Calculated properties

DFT-r2SCAN run on half-Heusler MnNiSb (F-43m) finished: longitudinal speed of sound = 4.92 km/s
DD-r2SCANH with spin-orbit coupling run on Ba3InS4Cl (I4/mcm), on the r2SCAN+rVV10 structure finished: calculated least direct gap = 4.73 eV
DFT-HSE06 run on rhombohedral CsGeI3 finished: volume = 45.0 Å³/atom; vs lab value: volume = 42.79 Å³/atom (293 K, diffraction)
PBE0 run on UB2 (P6/mmm) finished: volume = 11.2 Å³/atom; vs lab value: volume = 11.28 Å³/atom (diffraction)